DFT results

Task: estimate the r2SCAN+D3(BJ) result for AlYSe3 (P3m1, trigonal).
Answer: calculated electronic band gap 1.5 eV

Task: estimate the GGA-PBEsol result for Be2SnGeP4 (I-4).
Answer: atomic volume 18 Å3/atom

Task: estimate the GGA-PBEsol result for SnSiGe2 (Pmn21, orthorhombic) (remark: doubtful: the gap is so narrow that the bands may be crossed or inverted).
Answer: calculated electronic band gap 0.0 eV

Q: What does r²SCAN give for Cs3NaW2O8 (P-3m1) (remark: doubtful)?
A: The effective mass of electrons is 0.53 m₀.

Task: estimate the GGA-PBEsol result for NiRuZrSi2 (I-4m2, tetragonal).
Answer: C33 340.0 GPa, C44 97.41 GPa, free-carrier plasma energy averaged over all directions 4.581 eV, intraband plasma energy for polarisation parallel to the basal plane 3.956 eV, Drude ħω_p (c-axis component) 5.627 eV and ρ × λ (directional average) 12.29 10⁻¹⁶ Ω m²

Q: What does r²SCAN give for PdSe (P42/mmc) (at 3 GPa)?
A: The atomic volume is 21 Å3/atom.
As measured, PdSe (P42/mbc) at ambient pressure has a volume of 19.50 Å³/atom (153 K, diffraction).

Task: estimate the HSE result for HgCdMgS3 (Cm, monoclinic).
Answer: calculated min. direct gap 2.137 eV

Q: What does GGA-PBEsol give for Ni5Ta (P-62m, hexagonal) (under uniaxial strain of -4.5% in the [0001] direction)?
A: The total energy per atom referenced to zero strain is 23.76 meV per atom and the uniaxial tensile stress (negative in compression) is -14.87 GPa.

Task: estimate the RPA@r2SCAN result for copper gallium diselenide (P-4m2, tetragonal).
Answer: ΔH_f -0.6 eV per atom
In the lab, CuGaSe2 (I-42d) shows a formation enthalpy of -316.6 kJ/mol.

Task: estimate the HSE result for Ga2Mn2S5 (P-3m1, trigonal) (remark: not the ground state).
Answer: calculated electronic band gap 1.1 eV
Experimentally, Ga2Mn2S5 (P-3m1) has a band gap of 1.58 eV (powder, diffuse reflectance).

Q: What does r²SCAN give for AlZnAgSc (F-43m, cubic)?
A: The density ρ is 6.025 g/cc, the average nearest-neighbor distance ⟨d_NN⟩ is 2.800 Å, the unit cell dimension a is 6.466 Å and the ⟨d_NN⟩ (Ag site, 8-fold coordination) is 2.800 Å.

Task: estimate the vdW-DF result for ZnAuPdCa (R3m, rhombohedral).
Answer: density of states within about 0.2 eV of the Fermi energy 0.355 states/eV per atom and mean Fermi speed 8.052 10⁵ m/s

Q: What does MACE-MPA-0 (machine-learned potential) give for Pd3ZrB (Pm-3m, cubic)?
A: The atomic volume is 15 Å3/atom.

Task: estimate the PBEsol+DMFT result for NiPt (R-3m, rhombohedral) (ε_biax = -0.5% in the (11-20) plane).
Answer: maximum PM-phase persistent d-shell moment 0.507 μ_B, largest instantaneous d-electron local moment 1.054 μ_B and ratio of the quasiparticle effective mass to the band mass 2.310

Task: estimate the r²SCAN result for Mn2GeS4 (I-42m, tetragonal) (remark: doubtful: it relaxed to a cell whose proportions differ from the given one's by over 8%).
Answer: lowest q = 0 optical phonon frequency ν_opt (minus sign if imaginary) 89.34 cm⁻¹

Q: What does MS1 give for Ca3Na3AsSb2 (P-62m, hexagonal)?
A: The direction-averaged hole mass m_h (harmonic mean) is 0.323 m₀.

Q: What does optB86b-vdW give for PbB2O3F2 (P31m, trigonal)?
A: The effective mass of electrons is 0.99 m₀.

Task: estimate the HISS result for NaNiCl3 (R-3).
Answer: shear modulus (VRH average) 16.98 GPa, polycrystalline Young's modulus (Hill) 43.83 GPa, C11 65.10 GPa, C12 26.22 GPa, C13 20.82 GPa and C33 50.91 GPa

Task: estimate the HSE06+BSE result for TiZr3O8 (P-43m, cubic) (+1.6% (001) biaxial strain, out-of-plane dimension fixed).
Answer: binding energy E_bind of the lowest momentum-direct exciton 0.584 eV, photon energy of the first optically allowed exciton resonance 4.495 eV and BSE refractive index at 589 nm 2.365

Q: What does SCAN give for Hf2NbInC (P4/mmm)?
A: The ΔH_f is -0.5 eV per atom.

Task: estimate the PET-OMAD-S+D3(BJ) (machine-learned potential) result for α-silver gallium oxide (+3% [11-20]/[0001] shear strain).
Answer: lowest q = 0 optical phonon frequency ν_opt (minus sign if imaginary) 75.10 cm⁻¹

Q: What does GGA-PBEsol give for AuLaSi (Pmma, orthorhombic)?
A: The atomic volume is 23 Å3/atom.

Q: What does r²SCAN give for Ga2CaSe2Te2 (Cccm, orthorhombic)?
A: The lowest q = 0 optical phonon frequency ν_opt (minus sign if imaginary) is 35.27 cm⁻¹, the lattice thermal conductivity at 300 K, averaged over x, y and z is 0.877 W/mK and the isotropic average of the lattice thermal conductivity tensor at 300 K in the absence of isotopic disorder is 0.887 W/mK.

Task: estimate the HISS result for NiCu (Pm-3m).
Answer: density of states within about 0.2 eV of the Fermi energy 0.536 states/eV per atom, spin polarization P close to the Fermi level -62.09 % and largest local magnetic moment (spin contribution) 0.887 μ_B

Task: estimate the LDA result for HfTlRbF6 (P312, trigonal).
Answer: direction-averaged hole mass m_h (harmonic mean) 4.372 m₀

Q: What does rev-vdW-DF2 give for AlInZr6 (Pm-3, cubic)?
A: The calculated electronic band gap is 0.0 eV.

Q: What does PET-OMat-S (machine-learned potential) give for Mo4Nb3Ta (Pmmm, orthorhombic) (uniaxial strain ∥ [010]: +1.6%, transverse dimensions constant)?
A: The lowest q = 0 optical phonon frequency ν_opt (minus sign if imaginary) is 84.57 cm⁻¹.

Q: What does PBEsol+U give for V2ZrBaO8 (P-3m1, trigonal)?
A: The lowest q = 0 optical phonon frequency ν_opt (minus sign if imaginary) is -29.67 cm⁻¹, the ε_∞ (isotropic average) is 3.995, the n_∞ (orientational average) is 1.999 and the double refraction (n_e − n_o) is -0.084.

Q: What does r²SCAN give for RhLiAg2H6 (Fm-3m, cubic)?
A: The atomic volume is 9 Å3/atom.

Task: estimate the HSE result for Zn4BeSeTe4 (R3m, rhombohedral).
Answer: calculated min. direct gap 1.839 eV

Q: What does PET-OMat-S (machine-learned potential) give for HgLi2SiS2Se2 (C2, monoclinic) (remark: without LO-TO splitting)?
A: The highest-frequency Γ mode without LO–TO splitting is 498 cm⁻¹.

Task: estimate the SevenNet-l3i5 (machine-learned potential) result for Mo3Co (Immm, orthorhombic) (under uniaxial strain of +0.5% in the [001] direction) (remark: without LO-TO splitting).
Answer: highest-frequency Γ mode without LO–TO splitting 222 cm⁻¹